CdBaSbF in P4/nmm, no. 129, Te substitutional on Sb (TeSb), dopant: Te, 25% by DFT (r2SCAN) => calculated max. energy gap near E_F 0.506 eV, calculated HOMO-LUMO energy gap ΔE_HL 0.000 eV
Cd6SSe5 in Cm, Cl substituting for Se (site 2 of 5), 10% Cl by DFT (r2SCAN) => calculated max. energy gap near E_F 1.049 eV, calculated HOMO-LUMO energy gap ΔE_HL 0.000 eV
Rb₂GeSe₃ in C2/m, no. 12, I substitutional on Se (ISe) (site 1 of 3), dopant: I, 5.56% by DFT (PBE) (remark: doubtful) => calculated max. energy gap near E_F 0.863 eV
InAs in P3m1, no. 156 by HSE06+D3(BJ) => calculated max. energy gap near E_F 0.605 eV, calculated HOMO-LUMO energy gap ΔE_HL 0.605 eV; vs experiment: InAs (zincblende, F-43m): band gap 0.35 eV (300 K)
Sb₂Se₂Te, As substitutional on Te (AsTe) in a sheet, dopant: As, 25% by PBE+D3 => calculated max. energy gap near E_F 0.675 eV, calculated HOMO-LUMO energy gap ΔE_HL 0.000 eV
K2PdCl4 in P4/mmm by PBE0@PBE (remark: doubtful) => calculated max. energy gap near E_F 3.754 eV; vs experiment: optical gap 1.83 eV (single crystal, 8 K, optical absorption)
defect chalcopyrite In₂ZnTe₄, neutral In vacancy (VIn) (site 2 of 2), supercell of 35 atoms by r2SCAN0 => calculated max. energy gap near E_F 1.945 eV, calculated HOMO-LUMO energy gap ΔE_HL 1.945 eV, M_tot per cell 1 μB, maximum spin magnetic moment on a single atom 0.291 μB; vs experiment: undoped In2ZnTe4 (I-4): band gap 1.4 eV (roughly, a direct gap, at an unstated temperature, by optical absorption)
Ga₄In₂PAs₅ in Pm, no. 6, Ti substitutional on In (TiIn) (next to 2 As and 2 P), 1 out of 4 by hybrid DFT (HSE06) (remark: doubtful) => calculated max. energy gap near E_F 0.951 eV